Computed values

With PET-OMAD-S (machine-learned potential), we obtain for Ti2MoAl3 (space group P2/m, #10) a volume of 15.4 Å³/atom.

Calculations on AgInAt4 (space group I-4) (+0.8% biaxial strain in the (001) plane) with r2SCAN yield a volume of 46.5 Å³/atom.

With PBEsol+D3, we obtain for In2PAs (space group R3m, #160) (+1% isotropic strain within the (0001) plane) a volume of 27.2 Å³/atom.

With rVV10, we obtain for InGa5Se5S (space group Cm, #8) a volume of 25.9 Å³/atom.

Calculations on MgCd2Zn2Se5 (space group I-4m2) with HSE06 yield a volume of 26.1 Å³/atom.

Calculations on Ba2CuZn (space group R3m, #160) with LDA yield a volume of 33.6 Å³/atom.

With MACE-MPA-0+D3(BJ) (machine-learned potential), we obtain for CsTiO6I (space group P312) (-3% biaxial strain in the (0001) plane) a volume of 17.1 Å³/atom.

With PBE0-1/3+SOC, we obtain for CuAg3Ge2S4Te2 (space group P1, #1) a volume of 24.2 Å³/atom.

Calculations on WRuRhPt (space group Pmmm, #47) with PBEsol yield a volume of 14.2 Å³/atom.

With r2SCAN, we obtain for Zr2AuAl2 (space group P4/mbm, #127) a volume of 18.8 Å³/atom.

With SOGGA, we obtain for rock-salt TlBr a volume of 34.8 Å³/atom. When TlBr (Pm-3m) is measured, the volume is 31.52 Å³/atom (diffraction).

With PET-OMat-S (machine-learned potential), we obtain for face-centered tetragonal In a volume of 27.5 Å³/atom. Experimentally, it has a volume of 25.49 Å³/atom (diffraction).

Calculations on RhPb2 (space group I4/mcm, #140) with MS-B86bl yield a volume of 22.0 Å³/atom. As measured, it has a volume of 21.64 Å³/atom (diffraction).

Calculations on Mg4TeSe3 (space group Pm-3m) with PBEsol yield a volume of 21.7 Å³/atom.

With PET-OMAD-S+D3(BJ) (machine-learned potential), we obtain for orthorhombic CsSnBr3 (space group Pnma) a volume of 32.7 Å³/atom.

With SCAN+rVV10, we obtain for rhombohedral graphite (C) (space group R-3m, #166) (+2% axial strain in the [11-20] direction) a volume of 8.9 Å³/atom. In the lab, unstrained C (R-3m) shows a volume of 8.74 Å³/atom (diffraction).